Simulation summary

Formula & Symmetry & Functional & Remark & Result & experimental value \\
\hline
orthorhombic Cr₂SrO₄ & Pmmn, no. 59 & r2SCAN+rVV10 & - & largest local moment 2.37 μB; magnetization 0.00 T; energy of the lowest non-ferromagnetic order relative to the ferromagnetic state -50 meV per magnetic atom & - \\
rhombohedral OsMn₂Rb₃H₉ & R3̄m, no. 166 & r2SCAN+rVV10 & - & largest local moment 3.73 μB; magnetization 0.00 T; energy of the lowest non-ferromagnetic order relative to the ferromagnetic state -32 meV per magnetic atom & - \\
Na2Lu2FeO5 & P1 & r2SCAN+U & - & largest local moment 3.28 μB & - \\
monoclinic HgCuRb₂Br₆ & P2₁/c, no. 14 & r2SCAN+rVV10 & - & largest local moment 0.46 μB; magnetization 0.00 T; energy of the lowest non-ferromagnetic order relative to the ferromagnetic state -5 meV per magnetic atom & - \\
tetragonal Mn₃As₂ & P4̄m2, no. 115 & DFT (r2SCAN) & - & largest local moment 3.94 μB; magnetization 0.00 T; absolute value of the spin polarization at EF 0.0 %; energy of the lowest non-ferromagnetic order relative to the ferromagnetic state -365 meV per magnetic atom & Mn3As2 (C2/m): ordered moment 4.48 μB (for Mn, give or take 0.13, the largest of four Mn sites, at 3 K, by neutron diffraction, on a powder), saturation moment per atom 0.1938 μB (magnetometry) \\
CaMnSi2O6 & C2/c & DFT-PBE & - & largest local moment 4.12 μB; magnetization 0.00 T; energy of the lowest non-ferromagnetic order relative to the ferromagnetic state -21 meV per magnetic atom & - \\
spinel Ga₂FeO₄ & - & r2SCAN+rVV10 & the magnetic order is undecided & largest local moment 3.26 μB; magnetization 0.00 T & - \\
orthorhombic FeLi₃N₂ & Ibam, no. 72 & r2SCAN+rVV10 & - & largest local moment 2.95 μB; magnetization 0.00 T; energy of the lowest non-ferromagnetic order relative to the ferromagnetic state -747 meV per magnetic atom & - \\
tetragonal GdNaF₄ & I4₁/a, no. 88 & DFT-PBE & - & largest local moment 6.83 μB; magnetization 0.94 T; energy of the lowest non-ferromagnetic order relative to the ferromagnetic state 0.0 meV per magnetic atom & - \\
orthorhombic Fe₃O₄ & Imma, no. 74 & r2SCAN+rVV10 & - & largest local moment 3.61 μB; magnetization 0.64 T; absolute value of the spin polarization at EF 100 %; energy of the lowest non-ferromagnetic order relative to the ferromagnetic state -253 meV per magnetic atom & Fe3O4 (Fd-3m): ordered moment 3.82 μB (single crystal, for Fe, 298 K, A (tetrahedral) site, 1.2% Ti, room temperature uncertain); Fe3O4 (inverse spinel, Fd-3m): saturation magnetisation 0.603 T (saturation) \\
LaMn3Ni2 & P6/mmm & DFT (r2SCAN) & the magnetic order is undecided & largest local moment 3.84 μB; magnetization 0.00 T; absolute value of the spin polarization at EF 0.0 %; energy of the lowest non-ferromagnetic order relative to the ferromagnetic state -41 meV per magnetic atom & - \\
orthorhombic GaMnSr₂O₅ & Pmn2₁, no. 31 & DFT (r2SCAN) & - & largest local moment 3.08 μB; magnetization 0.00 T; energy of the lowest non-ferromagnetic order relative to the ferromagnetic state -3 meV per magnetic atom & GaMnSr2O5 (Ima2): ordered moment 3.16 μB (for Mn, neutron powder diffraction) \\
Bi2Al2Cr2O9 & P2 & DFT (r2SCAN) & the magnetic order is undecided & largest local moment 2.33 μB; magnetization 0.00 T; energy of the lowest non-ferromagnetic order relative to the ferromagnetic state -33 meV per magnetic atom & - \\
triclinic WFeHg₂O₆ & P1̄, no. 2 & r2SCAN+U & - & largest local moment 3.92 μB; magnetization 0.00 T; energy of the lowest non-ferromagnetic order relative to the ferromagnetic state -20 meV per magnetic atom & - \\
cubic IrCo₄Fe₃ & Im3̄m, no. 229 & DFT (r2SCAN) & - & largest local moment 3.11 μB; magnetization 2.15 T; absolute value of the spin polarization at EF 54 %; energy of the lowest non-ferromagnetic order relative to the ferromagnetic state 183 meV per magnetic atom & - \\
triclinic ThCo₂SrO₆ & P1, no. 1 & DFT (r2SCAN) & - & largest local moment 2.77 μB; magnetization 0.41 T; energy of the lowest non-ferromagnetic order relative to the ferromagnetic state 4 meV per magnetic atom & - \\
rhombohedral OsMgLaPbO₆ & R3, no. 146 & DFT (r2SCAN) & - & largest local moment 1.31 μB; magnetization 0.00 T; energy of the lowest non-ferromagnetic order relative to the ferromagnetic state -30.4 meV per magnetic atom & - \\
tetragonal Eu₄H₃Cl₅ & P4̄2m, no. 111 & DFT (r2SCAN) & - & largest local moment 6.74 μB; magnetization 1.31 T; energy of the lowest non-ferromagnetic order relative to the ferromagnetic state 1 meV per magnetic atom & - \\
trigonal TiCl₃ & P3̄1c, no. 163 & r2SCAN+rVV10 & - & largest local moment 0.80 μB; magnetization 0.12 T; energy of the lowest non-ferromagnetic order relative to the ferromagnetic state 0.0 meV per magnetic atom & - \\
FeMoCl6 & R3 & r2SCAN+U+rVV10 & - & largest local moment 4.01 μB; magnetization 0.13 T; energy of the lowest non-ferromagnetic order relative to the ferromagnetic state -116 meV per magnetic atom & - \\
monoclinic VTi₂FeO₇ & P2₁/c, no. 14 & r2SCAN+U & - & largest local moment 3.83 μB; magnetization 0.00 T; energy of the lowest non-ferromagnetic order relative to the ferromagnetic state -57 meV per magnetic atom & - \\
tetragonal Mo₂Ba₃O₆ & I4/mmm, no. 139 & r2SCAN+U & - & largest local moment 1.44 μB; magnetization 0.00 T; absolute value of the spin polarization at EF 0.0 %; energy of the lowest non-ferromagnetic order relative to the ferromagnetic state -111 meV per magnetic atom & - \\
tetragonal Fe₃LuBa₂O₈ & P4/mmm, no. 123 & r2SCAN+U & - & largest local moment 3.84 μB; magnetization 0.00 T; energy of the lowest non-ferromagnetic order relative to the ferromagnetic state -254.6 meV per magnetic atom & - \\
tetragonal Ni₂Rb₇F₁₁ & I4/mmm, no. 139 & r2SCAN+U & - & largest local moment 1.74 μB; magnetization 0.00 T; energy of the lowest non-ferromagnetic order relative to the ferromagnetic state -55 meV per magnetic atom & - \\
BaV2O5F & P1 & r2SCAN+U & the magnetic order is undecided & largest local moment 0.69 μB; magnetization 0.08 T; energy of the lowest non-ferromagnetic order relative to the ferromagnetic state 0.0 meV per magnetic atom & - \\
cubic Cr₂CuSe₄ & Fd3̄m, no. 227 & DFT-PBE & - & largest local moment 2.69 μB; magnetization 0.43 T; absolute value of the spin polarization at EF 58 %; energy of the lowest non-ferromagnetic order relative to the ferromagnetic state 56 meV per magnetic atom & ordered moment 2.81 μB (for Cr, neutron diffraction), saturation moment per atom 0.706 μB (spinel, 4 K) \\
orthorhombic Fe₂GeSe₄ & Pmn2₁, no. 31 & DFT (r2SCAN) & - & largest local moment 3.24 μB; magnetization 0.00 T; energy of the lowest non-ferromagnetic order relative to the ferromagnetic state -138 meV per magnetic atom & - \\
trigonal Fe₃LaSr₂O₉ & P3̄c1, no. 165 & r2SCAN+U & - & largest local moment 3.75 μB; magnetization 0.00 T; energy of the lowest non-ferromagnetic order relative to the ferromagnetic state -19 meV per magnetic atom & ordered moment 3.28 μB (for Fe, 5 K, neutron powder diffraction) \\
CsAgMnF6 & F-43m & r2SCAN+U & - & largest local moment 2.59 μB; magnetization 0.00 T; energy of the lowest non-ferromagnetic order relative to the ferromagnetic state -1.8 meV per magnetic atom & - \\
monoclinic Cr₄B₆O₁₅ & P2₁, no. 4 & r2SCAN+U & the magnetic order is undecided & largest local moment 2.39 μB; energy of the lowest non-ferromagnetic order relative to the ferromagnetic state -40 meV per magnetic atom & - \\
Zr2Co3Sn & P-3m1 & DFT (r2SCAN) & - & largest local moment 1.46 μB; magnetization 0.37 T; absolute value of the spin polarization at EF 100 %; energy of the lowest non-ferromagnetic order relative to the ferromagnetic state 52 meV per magnetic atom & - \\
orthorhombic CuLiSbO₄ & Imma, no. 74 & DFT (r2SCAN) & the magnetic order is undecided & largest local moment 0.67 μB; magnetization 0.15 T; energy of the lowest non-ferromagnetic order relative to the ferromagnetic state 0.0 meV per magnetic atom & - \\